First-principles data

At the DFT-PBEsol level, Ba2SrInC in P4/mmm shows a V/N of 33 Å^3/atom. At the PET-OMat-S (machine-learned potential) level, Tl2MoNaF6 in Fm-3m, no. 225 (+1% equibiaxial strain in (111)) shows a V/N of 17 Å^3/atom. In experiments on unstrained Tl2MoNaF6 (Fm-3m), the volume is 16.17 Å³/atom (diffraction). According to DFT-r2SCAN, Ir3CoNb2 in C2/m, no. 12 (remark: doubtful) has a V/N of 15 Å^3/atom. At the DFT-r2SCAN level, Bi2S3 in R-3c, no. 167 (uniaxial [0001] strain of +0.8%) shows a V/N of 28 Å^3/atom. As measured, unstrained Bi2S3 (Pnma) has a volume of 25.11 Å³/atom (diffraction). At the DFT-PBEsol level, WSbO4 in Pnc2, no. 30 (remark: doubtful: two programs disagree under PBEsol) shows a V/N of 14 Å^3/atom. At the DFT-PBEsol level, Ga2AlNP2 in Imm2 (at 2 GPa) shows a V/N of 16 Å^3/atom. At the MACE-MPA-0 (machine-learned potential) level, Ga4NPAs2 in Pm, no. 6 shows a V/N of 20 Å^3/atom. At the DFT-PBEsol level, InLiSSe in I212121, no. 24 (uniaxial [100] strain of +3%) shows a V/N of 24 Å^3/atom. According to DFT-r2SCAN, Y6SnSiC2 in Fm-3m has a V/N of 23 Å^3/atom. At the DFT-r2SCAN level, Sc4Si3GeO14 in Pm, no. 6 shows a V/N of 11 Å^3/atom. According to DFT-r2SCAN, NaLiGeF6 in P312 has a V/N of 12 Å^3/atom. At the DFT-PBEsol level, B-type Sc2O3 (uniaxial [001] strain of +0.75%) shows a V/N of 11 Å^3/atom. Experimentally, unstrained Sc2O3 (Ia-3) has a volume of 11.89 Å³/atom (296 K, diffraction).